Calculated properties

Ba2SrPbO [P4/mmm] was studied in PBE, where its formation energy equals -1.39 eV per atom.
Experimentally, LiGaO2 (Pna21) has a volume of 10.75 Å³/atom (diffraction). lithium gallate [I4₁/amd, tetragonal] was studied in PBEsol, where its cell volume per atom equals 8.7 Å³ per atom.
Within r2SCAN, a Ge substitutional on Al (Ge_Al) (site 2 of 2) in In₂AlN₃ [P3m1, trigonal] (1 in 6) is found to have a unit cell dimension a of 3.404 Å, a c-axis lattice parameter of 16.74 Å, an average nearest-neighbor distance at the 4-coordinate dopant site of 1.988 Å and a ΔV_atom/V_atom of 1.141 %.
Within LDA, the (100) surface of WIrO₄ [P4̄2₁m, tetragonal] (9.2 Å film) is found to have an EA of 5.46 eV.
Measurements on GaTe (C2/m) find a band gap of 1.67 eV (nanostructure, 4 layers, room-temperature photoluminescence peak). Within PBE+D3(BJ), a two-dimensional crystal of alpha-gallium telluride (2 layers) is found to have a theoretical E_gap of 1.24 eV.
Within SevenNet-l3i5 (machine-learned potential), Ba₄F₄ICl₃ [I4mm, tetragonal] is found to have an incompressibility of 30 GPa.
Within r2SCAN, the (100) surface of ordered Cd₀.₅Zn₀.₅Te [Pmn2₁, orthorhombic] (9.0 Å film) is found to have a nearest-neighbor distance averaged over all atoms of 2.652 Å, a vertical distance between the film's topmost and bottommost nuclei of 7.376 Å and a minimum interatomic distance of 2.573 Å.
Nb [Im-3m] was studied in PBEsol (remark: doubtful), where its density of electronic states g(E) within roughly 0.4 eV on either side of the Fermi level equals 1.350 states/eV per atom.
Mg substituting for Li in LiSnCl3 [R3c] (1 in 6) was studied in PBE, where its net μ_spin per cell equals 1 μ_B.
The (112̄0) surface of WSiC₂ [R3m, rhombohedral] (9.3 Å film) was studied in PET-OMat-S (machine-learned potential), where its surface energy γ equals 1.91 J/m2.
A S substitutional on N (S_N) (site 1 of 8) in ordered W₀.₅Mo₀.₅N [P3m1, trigonal] (4.17% S) was studied in r2SCAN, where its density of electronic states g(E) within roughly 0.4 eV on either side of the Fermi level equals 0.390 states/eV per atom.
Within PBE, the (010) surface of PdTeSe [C2/m, monoclinic] (7.9 Å film) is found to have a density of electronic states g(E) within roughly 0.2 eV on either side of the Fermi level of 0.533 states/eV per atom.
Within MACE-MPA-0 (machine-learned potential), CePtSi₂ [Cmcm, orthorhombic] is found to have a formation energy of -0.98 eV per atom.
Within PBEsol, tungsten phosphide [I4₁md, tetragonal] is found to have a formation energy of -0.45 eV per atom.
Within PW91, the (110) surface of B20 PtAl (10.4 Å film) is found to have a density of electronic states g(E) within roughly 0.2 eV on either side of the Fermi level of 0.360 states/eV per atom.
Within r2SCAN, In₅AlAsNSb₄ [Pm, monoclinic] is found to have a cell volume per atom of 29.1 Å³ per atom.
Fe substituting for Co in YCoGa5 [P4/mmm] (1 in 4) was studied in PBE, where its ΔE_sub equals 0.36 eV.
Within PBEsol, the (100) surface of TiMoGe2Si2 [C2] (4.2 Å film) is found to have a nearest-neighbor distance averaged over all atoms of 2.557 Å, a vertical distance between the film's topmost and bottommost nuclei of 3.068 Å and a minimum interatomic distance of 2.534 Å.
When Ru (hexagonal close packed, P63/mmc) is measured, the work function is 4.71 eV. Within LDA, the (111) surface of face-centered cubic ruthenium (13.0 Å film) is found to have a vacuum work function of 5.39 eV.
Within PBEsol, Pb4SnTeS4 [Cm] (remark: doubtful: the gap is so narrow that the bands may be inverted) is found to have an electron effective mass m* of 0.17 m0.
Within PBE, SnSO [Pna21] (remark: doubtful: the cell and its end members may not have kept one structure) is found to have an energy relative to the composition-weighted average of SnO₂ and SnS₂ in their Pbcn forms of 182.6 meV atom⁻¹.
Within r2SCAN, a neutral O interstitial in AlB2-type YB2 [P6/mmm] (24-atom cell) is found to have a density of electronic states g(E) within roughly 0.4 eV on either side of the Fermi level of 0.257 states/eV per atom.
Within PET-OMAD-S+D3(BJ) (machine-learned potential), a two-dimensional crystal of WSSe [R3m, rhombohedral] (4 layers) is found to have a cleavage energy of 0.97 J/m2.
Within PBEsol, a Zn substitutional on Cd (Zn_Cd) in cadmium tin arsenide [R3̄m, rhombohedral] (1 in 7) is found to have a density of electronic states g(E) within roughly 0.4 eV on either side of the Fermi level of 0.503 states/eV per atom.
Within PBEsol, TaNbAl6 [C2/m] is found to have a unit cell dimension a of 9.353 Å, a b-axis length of 3.827 Å and a c-axis lattice parameter of 7.653 Å.
Within PBE+D3(BJ), a two-dimensional crystal of ordered In₀.₅Ga₀.₅Se [P6₃mc, hexagonal] (1 layer) is found to have a cleavage energy of 0.30 J/m2.
The (001) surface of TaNb₂C₃ [I4/mmm, tetragonal] (20.2 Å film) was studied in PBEsol+SOC, where its vacuum work function equals 3.73 eV.
Within PW91, a (001)-oriented film of TiNiSi₂ (about 10 Å thick (on the ordered crystal's own axes), with Ta for the outermost Ti) is found to have a vacuum work function of 4.08 eV.
A Sn substitutional on P (Sn_P) in palladium thiophosphate [P3̄m1, trigonal] (1 in 4) was studied in MACE-MPA-0+D3(BJ) (machine-learned potential), where its ΔE_sub equals 0.47 eV.
Within SevenNet-l3i5 (machine-learned potential), rhombohedral BiAlO3 [R3c] is found to have a cell volume per atom of 11.3 Å³ per atom.
Within PBEsol, ordered HgTe₀.₂₅S₀.₇₅ [P4̄3m, cubic] is found to have a formation energy of -0.14 eV per atom.
Within PBEsol, the (100) surface of TiAl₂ [Cmmm, orthorhombic] (7.8 Å film) is found to have a nearest-neighbor distance averaged over all atoms of 2.733 Å, a vertical distance between the film's topmost and bottommost nuclei of 6.047 Å and a minimum interatomic distance of 2.709 Å.